Calculated properties

| Formula | Symmetry | Functional | Result | experimental value |
|---|---|---|---|---|
| BaIr2In9 | No. 191 | PBEsol with spin–orbit coupling | Drude plasma energy 2.5 eV; r.m.s. band velocity at the Fermi level 0.61 ×10⁶ m/s; electronic density of states N(EF) for both spin directions 0.16 per eV per atom; EPC constant λ 0.21; λtr 0.22; λtr-weighted median phonon energy 7.7 meV | - |
| YIr3B2 | P6/mmm | r²SCAN | Drude plasma energy 4.4 eV; r.m.s. band velocity at the Fermi level 0.57 ×10⁶ m/s; electronic density of states N(EF) for both spin directions 0.30 per eV per atom; EPC constant λ 0.98; λtr 1.09; λtr-weighted median phonon energy 7.4 meV | - |
| ZrRe2 | No. 194 | PBEsol with spin–orbit coupling | Drude plasma energy 3.3 eV; r.m.s. band velocity at the Fermi level 0.27 ×10⁶ m/s; electronic density of states N(EF) for both spin directions 0.98 per eV per atom; EPC constant λ 0.88; λtr 0.91; λtr-weighted median phonon energy 15 meV | electron–phonon coupling constant = 0.7 (hexagonal MgZn2-type C14 Laves phase, ceramic, by McMillan's formula, specific heat with McMillan formula) |
| BaAu | No. 62 | r²SCAN | Drude plasma energy 2.9 eV; r.m.s. band velocity at the Fermi level 0.40 ×10⁶ m/s; logarithmic average phonon frequency ω_log 6.3 meV; Allen–Dynes root-mean-square phonon frequency ω2 7.5 meV; λ⟨(ħω)²⟩ 20 meV²; λ-weighted median phonon energy 6.4 meV | - |
| L12 ZrRh3 | - | r²SCAN | Drude plasma energy 6.2 eV; r.m.s. band velocity at the Fermi level 0.51 ×10⁶ m/s; electronic density of states N(EF) for both spin directions 0.83 per eV per atom; EPC constant λ 0.43; λtr 0.43; λtr-weighted median phonon energy 19 meV | - |
| fluorite-type PtIn2 | - | r²SCAN | Drude plasma energy 8.0 eV; r.m.s. band velocity at the Fermi level 1.20 ×10⁶ m/s; electronic density of states N(EF) for both spin directions 0.37 per eV per atom; EPC constant λ 0.34; λtr 0.31; λtr-weighted median phonon energy 12 meV | - |
| CaMg2Au | No. 63 | r²SCAN | Drude plasma frequency in the a direction 5.2 eV; ωp (E ∥ b) 3.9 eV; c-axis plasma frequency 4.9 eV | - |
| La2Pd2Ag | No. 127 | r²SCAN | Drude plasma energy 3.5 eV; r.m.s. band velocity at the Fermi level 0.38 ×10⁶ m/s; electronic density of states N(EF) for both spin directions 0.77 per eV per atom; EPC constant λ 0.61; λtr 0.59; λtr-weighted median phonon energy 7.9 meV | - |